{"compound": "CuMgV2O7", "space_group": "P2/c, #13", "method": "r2SCAN+U", "V/N [Å^3/atom]": 12.4}
{"compound": "Co14RhIr", "space_group": "P4/mmm, #123", "method": "DFT (r2SCAN)", "net magnetization [μ_B/atom]": 1.78}
{"compound": "Sm2O2Se", "space_group": "P-3m1", "method": "hybrid DFT (HSE06)", "remark": "4f levels left out", "computed VBM–CBM gap [eV]": 3.11}
{"compound": "SrMgZn2In2", "space_group": "P-3m1", "method": "DFT (r2SCAN)", "resistivity × MFP, worst axis [×10⁻¹⁶ Ω m²]": 20.9}
{"compound": "Y2MnRu3", "space_group": "P6_3/mmc, #194", "method": "DFT (r2SCAN)", "V/N [Å^3/atom]": 17.9}
{"compound": "Li2SnCl6", "space_group": "P-31m, #162", "method": "r2SCAN+rVV10", "V/N [Å^3/atom]": 22.4}
{"compound": "Li2GeO3 (lithium metagermanate)", "space_group": "Cmc2_1, #36", "method": "DFT (r2SCAN)", "elastic constant C44 [GPa]": 56.0, "elastic constant C55 [GPa]": 46.6, "elastic constant C66 [GPa]": 37.9}
{"compound": "Ag2BiSbTe4", "space_group": "P2/m, #10", "method": "r2SCAN+rVV10", "g(EF) [per eV per atom]": 0.13}
{"compound": "La6Rh2O", "space_group": "P2_1/c, #14", "method": "DFT (r2SCAN)", "plasma energy [eV]": 1.64, "rms electron group velocity at EF [×10⁵ m/s]": 1.86, "ρλ [×10⁻¹⁶ Ω m²]": 36.8, "lowest free-carrier plasma energy [eV]": 1.44, "max. plasma freq. [eV]": 1.75, "ρλ along the most favorable axis [×10⁻¹⁶ Ω m²]": 32.5}
{"compound": "TaVWMo3", "space_group": "P2_1/m, #11", "method": "DFT (r2SCAN)", "g(EF) [per eV per atom]": 0.49}
{"compound": "C6H21BN3P", "space_group": "Cc, #9", "method": "r2SCAN+rVV10", "average electron effective mass [m_e]": 1.00}
{"compound": "Hf4AuC2N", "space_group": "R-3m", "method": "DFT (r2SCAN)", "hyperbolic bandwidth [eV]": 0.00, "average interband contribution to Im(ε) in the 800–2500 nm range": 29}
{"compound": "(NH4)2PuCl6", "space_group": "Fm-3m, #225", "method": "r2SCAN+rVV10", "average electron effective mass [m_e]": 7.00}
{"compound": "Na2PmYTe4", "space_group": "P2/m, #10", "method": "r2SCAN+rVV10", "energy spacing of the two uppermost valence bands [eV]": 0.00}
{"compound": "Zr4ZnP", "space_group": "P4/mcc, #124", "method": "DFT (r2SCAN)", "average Bader charge of Zr [e]": 0.74, "average Bader charge of Zn [e]": -1.31, "average Bader charge of P [e]": -1.65}
{"compound": "Cu2Co3Mn3O16", "space_group": "Cm", "method": "r2SCAN+U", "formation energy from the elements [eV per atom]": -1.00}
{"compound": "LiIn4Cl5", "space_group": "I4/m, #87", "method": "r2SCAN+rVV10", "energy spacing of the two uppermost valence bands [eV]": 0.00}
{"compound": "BaAg2Bi2O6", "space_group": "C2/m", "method": "DFT (r2SCAN)", "elastic constant C44 [GPa]": 1.2, "elastic constant C55 [GPa]": 5.4, "elastic constant C66 [GPa]": 24.2, "elastic constant C15 [GPa]": -0.5, "elastic constant C25 [GPa]": -2.6, "elastic constant C35 [GPa]": -3.3}
{"compound": "C8H8BrClO", "space_group": "P2_1/c, #14", "method": "r2SCAN+rVV10", "effective hole mass parallel to b [m_e]": 13, "hole mass 6° off the ab-plane normal [m_e]": 19, "mh at 6° to [100] [m_e]": 40}
{"compound": "SrMn5As3", "space_group": "Cmcm, #63", "method": "DFT (r2SCAN)", "largest sphere-integrated spin magnetisation [μ_B]": 3.70, "energy by which the best altermagnetic configuration is favored over the best non-altermagnetic one [meV per magnetic atom]": -75}
{"compound": "Ce3Th3O11", "space_group": "Pm", "method": "r2SCAN+U", "remark": "One compound that might be among its lowest competing phases, Ce16O27 (from the Materials Project, space group P1, with 86 atoms in its primitive cell), went uncalculated, so the energy above the hull may be too low", "ΔE_hull [meV atom⁻¹]": 27}
{"compound": "Pd2GeO6", "space_group": "C2/m, #12", "method": "r2SCAN+rVV10", "formation energy from the elements [eV per atom]": -0.90}
{"compound": "Ta2Pd9Te", "space_group": "P4/mmm, #123", "method": "DFT (r2SCAN)", "resistivity × MFP, worst axis [×10⁻¹⁶ Ω m²]": 82.2}
{"compound": "LaAgBi2", "space_group": "P4/nmm, #129", "method": "r2SCAN+rVV10", "absorption cross section per particle volume (C_abs/V) for a small sphere immersed in water, 400 to 700 nm [μm²/μm³]": 13, "absorption cross section per particle volume (C_abs/V) for a small sphere immersed in water, 700 to 1350 nm [μm²/μm³]": 6.8}
{"compound": "Y2In2Al", "space_group": "P4/mbm, #127", "method": "DFT (r2SCAN)", "Vzz(Y) [×10²¹ V/m²]": -5.81, "asymmetry parameter η of the Y EFG tensor": 0.53, "Vzz(In) [×10²¹ V/m²]": -13.6, "asymmetry parameter η of the In EFG tensor": 0.43, "magnitude of the In quadrupole coupling constant [MHz]": 254, "highest In NQR frequency [MHz]": 41.8}
{"compound": "Hf2ZrPt4Sb4", "space_group": "I-42m", "method": "DFT (r2SCAN)", "formation energy from the elements [eV per atom]": -0.98}
{"compound": "LaCo2B2", "space_group": "I4/mmm, #139", "method": "DFT (r2SCAN)", "occupation n_2p per B atom": 2.5, "boron 2p band centre (filled states only, Fermi level at zero) [eV]": -3.30}
{"compound": "TiW2Ir9", "space_group": "P4/mmm, #123", "method": "DFT (r2SCAN)", "reflectance (λ = 450 nm) [%]": 64, "reflectance (λ = 550 nm) [%]": 65, "reflectance (λ = 633 nm) [%]": 64, "reflectance (λ = 650 nm) [%]": 63}
{"compound": "L21 TmCu2In", "method": "DFT (r2SCAN)", "unscreened free-carrier plasma energy ħω_p [eV]": 5.22, "energy of the lowest-lying plasmon [eV]": 13.61, "solar-weighted absorptance of an optically thick sample [%]": 43, "daylight transmittance of a 10 nm film [%]": 26, "average interband contribution to Im(ε) in the 800–2500 nm range": 20}
{"compound": "TlPdInCl6", "space_group": "P312, #149", "method": "r2SCAN+rVV10", "computed VBM–CBM gap [eV]": 1.31}
{"compound": "MgTi4O8", "space_group": "F-43m, #216", "method": "r2SCAN+U", "dNN(Ti–O) [Å]": 1.97, "dNN(Mg–O) [Å]": 2.00}
{"compound": "RbNd2CuS4", "space_group": "Cmcm, #63", "method": "DFT (r2SCAN)", "remark": "4f levels left out", "∂Eg/∂p [meV/GPa]": -42.9, "computed ∂Eg/∂(ln V) [eV]": 2.27, "computed volume deformation potential of the minimum direct band gap [eV]": 1.85, "hydrostatic bulk modulus [GPa]": 52.8}